Simulation summary

1. CuMo$_{2}$O$_{7}$ (#13): r²SCAN+U+rVV10 density 4.12 g/cm³, decomposition energy ΔE$_{d}$ (compound minus competing phases) 88 meV per atom
2. Cu$_{2}$SiS$_{3}$ (#14), gap: G0W0, wavelength: 589, thickness: 500: r²SCAN computed Kane energy at the minimum direct band gap 0.04 eV
3. MgPtO3 (R-3): r²SCAN net magnetic moment μ 0.00 Bohr magnetons per atom
4. Cu$_{3}$SiO$_{4}$ (#85): r²SCAN+U formation energy per atom -1.46 eV per atom
5. ScAsTe (#129): r²SCAN+rVV10 bulk elastic modulus 76 GPa
6. D03 Fe$_{3}$Ga (#225): r²SCAN mean atomic volume 12.2 Å³ per atom [experimental value: Fe3Ga (Pm-3m): volume 12.45 Å³/atom (diffraction)]
7. Cu3Ni4ZrO12 (Im-3): r²SCAN+DMFT at 600 K, paramagnetic largest DMFT instantaneous local moment m$_{inst}$ along the spin quantisation axis 1.27 μB, maximum persistent local magnetic moment along one axis in the paramagnetic state (DMFT) 0.51 μB, DMFT gap in the paramagnetic phase 0.0 eV
8. Co4GaGe3 (R3): r²SCAN bulk elastic modulus 172 GPa
9. Ge: r²SCAN mean atomic volume 22.8 Å³ per atom [experimental value: volume 22.64 Å³/atom (298 K, diffraction)]
10. YP5 (P21/m): r²SCAN+rVV10 formation energy per atom -0.66 eV per atom
11. Ir$_{2}$HfIn(110) surface (#139): r²SCAN surface energy 2.21 J/m2
12. B1 LaSb: PBEsol net magnetic moment μ 0.00 Bohr magnetons per atom
13. Na8As2Te (R-3m): diffusion Monte Carlo on cohesion (with LDA's fixed nodes, against r²SCAN) DMC correction to the cohesive energy 0.04 eV per atom
14. Fe$_{3}$Co$_{5}$(111) surface (#65): r²SCAN work function Φ 4.37 eV
15. antiperovskite Na$_{3}$OCl: AFQMC on the volume (with the RPA's size correction) B$_{AFQMC}$ 36.7 GPa, AFQMC atomic volume 17.89 Å³ per atom, AFQMC volume correction 0.4 % [experimental value: volume 18.18 Å³/atom (diffraction)]
16. Sr$_{2}$Ti$_{6}$O$_{13}$ (#12): r²SCAN mean atomic volume 12.2 Å³ per atom [experimental value: volume 12.38 Å³/atom (diffraction)]